Simulation summary

| Crystal | Symmetry | Case | experimental value | Method | Result |
|---|---|---|---|---|---|
| YSc4InN6 | P3m1 | - | - | LDA | computed widest gap near the Fermi level 0.299 eV; computed gap between filled and empty levels 0.299 eV |
| AgCl6Na2Sc | R3 | - | - | DD-r²SCANH | computed widest gap near the Fermi level 6.326 eV; computed gap between filled and empty levels 6.326 eV |
| GeMg2O6Si | P1 | neutral Mg vacancy (4-fold site), 30-atom cell | - | GLLB-SC | computed widest gap near the Fermi level 2.732 eV; computed gap between filled and empty levels 2.732 eV |
| 15R-SiC | R3m | Mn substituting for Si (site 2 of 5), 1 in 20 | undoped SiC (15R, R3m): band gap = 2.9 eV (300 K) | LDA | computed widest gap near the Fermi level 0.603 eV; computed gap between filled and empty levels 0.000 eV |
| LiO8Sb3 | P21/c | Cl dopant on an O site (site 3 of 4), 6.25% Cl | - | LDA | computed widest gap near the Fermi level 0.699 eV; computed gap between filled and empty levels 0.000 eV |
| tavorite-type FLiNiO4S | - | neutral S vacancy, 32-atom cell | - | r²SCAN+rVV10 | computed widest gap near the Fermi level 0.994 eV; computed gap between filled and empty levels 0.994 eV |
| indium monoantimonide | P3m1 | - | InSb (F-43m): band gap = 0.16 eV | HSE06 | computed widest gap near the Fermi level 0.334 eV; computed gap between filled and empty levels 0.334 eV |
| As4Ba3Si2 | C2/c | Pb dopant on an As site (next to 2 Si), 1 in 16 | - | HSE06 | computed widest gap near the Fermi level 1.005 eV; computed gap between filled and empty levels 1.005 eV; net spin moment of the cell 1 μB; largest spin moment on one atom 0.220 μB |